Calculated properties

LuTa7O19 (P-6c2, No. 188) by DFT (r2SCAN) (remark: without LO-TO splitting) => maximum zone-center phonon frequency (no LO-TO splitting) 991 cm-1
SbPS (P1) by r2SCAN+rVV10 (remark: without LO-TO splitting) => maximum zone-center phonon frequency (no LO-TO splitting) 454 cm-1
Y2Ti2O5Te2 (I4/mmm, No. 139) by r2SCAN+rVV10 (remark: without LO-TO splitting) => maximum zone-center phonon frequency (no LO-TO splitting) 747 cm-1
CaGeSiO5 (C2/c, No. 15) by DFT (r2SCAN) (remark: without LO-TO splitting) => maximum zone-center phonon frequency (no LO-TO splitting) 988 cm-1
YAgTeSe (Cmm2, No. 35) by r2SCAN+rVV10 (remark: without LO-TO splitting) => maximum zone-center phonon frequency (no LO-TO splitting) 189 cm-1
LaAlMoO6 (P312, No. 149) by DFT (r2SCAN) (remark: without LO-TO splitting) => maximum zone-center phonon frequency (no LO-TO splitting) 791 cm-1
ordered Sr0.25Ca0.75O (Pm-3m, No. 221) by DFT (r2SCAN) (remark: without LO-TO splitting) => maximum zone-center phonon frequency (no LO-TO splitting) 406 cm-1
Ag6MgF8 (R-3, No. 148) by DFT (r2SCAN) (remark: without LO-TO splitting) => maximum zone-center phonon frequency (no LO-TO splitting) 435 cm-1
K2Zn2Be2Si3O11 (Imma, No. 74) by DFT (r2SCAN) (remark: without LO-TO splitting) => maximum zone-center phonon frequency (no LO-TO splitting) 1101 cm-1
K3NbO(HF2)F5 (C2/c, No. 15) by DFT (r2SCAN) (remark: has imaginary modes; without LO-TO splitting) => maximum zone-center phonon frequency (no LO-TO splitting) 1562 cm-1
Rb6SbO5Cl (F-43m, No. 216) by r2SCAN+rVV10 (remark: has imaginary modes; without LO-TO splitting) => maximum zone-center phonon frequency (no LO-TO splitting) 732 cm-1
ordered Ge0.125Si0.875 (P-43m, No. 215) by DFT (r2SCAN) (remark: without LO-TO splitting) => maximum zone-center phonon frequency (no LO-TO splitting) 507 cm-1
Lu2CuO4 (I4/mmm, No. 139) by DFT (r2SCAN) (remark: without LO-TO splitting) => maximum zone-center phonon frequency (no LO-TO splitting) 646 cm-1
Na2PtC2 (P-3m1) by DFT (r2SCAN) (remark: without LO-TO splitting) => maximum zone-center phonon frequency (no LO-TO splitting) 1862 cm-1 [experiment: highest zone-centre phonon = 1845 cm⁻¹ (powder, Raman)]
YCoTeO6 (P-31c, No. 163) by r2SCAN+U (remark: without LO-TO splitting) => maximum zone-center phonon frequency (no LO-TO splitting) 747 cm-1
Ba2Zn2AsPO (Cm, No. 8) by DFT (r2SCAN) (remark: without LO-TO splitting) => maximum zone-center phonon frequency (no LO-TO splitting) 387 cm-1